Crystal	Symmetry	Case	Functional	Remark	Result	measured
monoclinic Ge3SiO8	C2	+2% biaxial strain in the (001) plane	GW (G0W0@PBE)	-	calculated band gap Eg 6.74 eV	-
rhombohedral Li8GeO6	R-3	-0.8% biaxial strain in the (0001) plane	GGA-PBE	-	me* 0.66 mₑ	-
HZO (HfZrO4)	-	sheet, +1% uniaxial strain in its plane, at right angles to a shortest lattice vector	HSE06@PBE	-	ionisation energy 9.01 eV	-
rhombohedral BiAlO3	R-3c	-	GGA-PBE	doubtful: it includes the strain energy of another functional's geometry	heat of formation -2.00 eV/atom	-
In2GaAlN4	R3m	-	GGA-PBEsol	-	cell length a 3.326 angstrom; lattice constant c 32.95 angstrom; D_calc 6.033 g/cm3; mean nearest-neighbour (NN) spacing 1.988 angstrom	-
monoclinic PtCo3Ge2Si2	Pm	+2% uniaxial strain along [001]	WC	-	N(E) within ~0.2 eV of EF 0.362 states/eV per atom	-
rhombohedral Ba2PCl	R-3m	+1.5% biaxial strain in the (10-10) plane	AM05	-	E_strain 2.578 meV/atom; mean biaxial stress (tension positive) 0.762 GPa	-
B2 AuZn	Pm-3m	-	SevenNet-l3i5 (machine-learned potential)	without LO-TO splitting	highest phonon wavenumber at q = 0 (without LO–TO splitting) 125 cm⁻¹	-
cubic lanthanum gallate (LaGaO3)	Pm-3m	at 6 GPa	MACE-MPA-0 (machine-learned potential)	-	lowest optical-branch frequency at the BZ center (negative for an imaginary mode) 78.44 cm⁻¹	-
hexagonal KCaCO3F	P-6m2	+1% biaxial strain in the (0001) plane	r²SCAN	-	volume 14.5 Å^3/atom	unstrained KCaCO3F (P-6m2): volume = 14.32 Å³/atom (293 K, diffraction)
tetragonal SiGe3	P-4m2	+2.4% biaxial strain in the (001) plane	GGA-PBE	-	lowest optical-branch frequency at the BZ center (negative for an imaginary mode) 85.95 cm⁻¹	-
orthorhombic Pb3Zr2TiO9	Amm2	at 6 GPa	PBE0	-	calculated minimum vertical band gap 4.687 eV	-
tetragonal scandium tantalate (ScTaO4)	I-4m2	-	SevenNet-l3i5 (machine-learned potential)	-	volume 13.5 Å^3/atom	-
CdFeO2	P4/mmm	-	r²SCAN	-	N(E) within ~0.2 eV of EF 0.349 states/eV per atom; average Fermi velocity 3.835 10⁵ m/s; spin polarization near EF -63.67 %; highest spin magnetic moment among all atomic sites 3.404 μ_B	-
hexagonal perovskite rubidium nickel chloride	-	-2.25% biaxial strain in the (0001) plane, other dimensions held	B3LYP	-	calculated band gap Eg 3.95 eV	-
Mg2GeTiO6	Cc	-	SevenNet-l3i5+D3(BJ) (machine-learned potential)	-	volume 12.2 Å^3/atom	-